Highest zone-center phonon (calculated without LO-TO splitting): calculated and measured

rhombohedral Bi2Se3. Calculations give 208.2 cm⁻¹ with GFN1-xTB (tight binding), 177.6 cm⁻¹ with PET-OMat-S+D3(BJ) (machine-learned potential), 180.1 cm⁻¹ with DFT (LDA), 191.8 cm⁻¹ with HSE06+D3(BJ), 169.3 cm⁻¹ with rVV10, 188.5 cm⁻¹ with MACE-MPA-0+D3(BJ) (machine-learned potential), 183.9 cm⁻¹ with PET-OMAD-S+D3(BJ) (machine-learned potential) and 178 cm⁻¹ with PBE+D3. In the lab it is 173 cm⁻¹ (Raman), 174 cm⁻¹ (rhombohedral, Raman spectroscopy) and 174.5 cm⁻¹ (single crystal, Raman scattering).

AgSCN (C2/c). Calculations give 2183 cm⁻¹ with DFT-r2SCAN and 2139 cm⁻¹ with DFT-PBEsol. Measurements give 2150 cm⁻¹ (powder, Raman).

KAg3CdC6N6 (P312). Calculations give 2205 cm⁻¹ with DFT-PBEsol. In the lab it is 2167 cm⁻¹ (295 K, Raman spectroscopy).

cubic BaZrO3 (Pm-3m). Calculations give 502 cm⁻¹ with optB86b-vdW, 471.8 cm⁻¹ with SevenNet-l3i5 (machine-learned potential), 495 cm⁻¹ with DFT-r2SCAN, 502 cm⁻¹ with DFT-PBEsol, 498 cm⁻¹ with PBE0, 470.1 cm⁻¹ with DFT-PBE, 496 cm⁻¹ with DFT-HSE06 and 523.9 cm⁻¹ with DFT (LDA). In the lab it is 520 cm⁻¹ (cubic perovskite, ceramic, IR spectroscopy) and 516 cm⁻¹ (cubic perovskite, single crystal, infrared reflectivity with Kramers-Kronig analysis).

Tl3SbS3 (R3m). Calculations give 322.8 cm⁻¹ with DFT-r2SCAN, 322 cm⁻¹ with r2SCAN+rVV10, 308.6 cm⁻¹ with DFT-PBE and 303.1 cm⁻¹ with DFT-PBEsol. Experiment gives 326 cm⁻¹ (powder, 77 K, infrared absorption).

SrCrO4 (P21/c). Calculations give 973 cm⁻¹ with DFT-r2SCAN and 992 cm⁻¹ with r2SCANh. In the lab it is 970 cm⁻¹ (single crystal, Raman spectroscopy).

CsAuF6 (R-3). Calculations give 614 cm⁻¹ with DFT-PBEsol, 623.3 cm⁻¹ with DFT-r2SCAN and 624.3 cm⁻¹ with r2SCAN+D3(BJ)-ATM. Experiment gives 640 cm⁻¹ (powder, infrared absorption).

rhombohedral Al4C3. Calculations give 883.5 cm⁻¹ with PET-MAD-S 1.6+D3(BJ) (machine-learned potential), 798.1 cm⁻¹ with MACE-MPA-0+D3(BJ) (machine-learned potential), 880.2 cm⁻¹ with DFT (LDA), 883.5 cm⁻¹ with DFT-r2SCAN, 857.6 cm⁻¹ with DFT-PBEsol, 890.3 cm⁻¹ with DFT-HSE06, 844.6 cm⁻¹ with DFT-PBE and 767.7 cm⁻¹ with MACE-MPA-0 (machine-learned potential). Measurements give 864 cm⁻¹ (the highest of six Raman-active modes, at room temperature, by Raman spectroscopy, on a powder) and 864.4 cm⁻¹ (powder, Raman).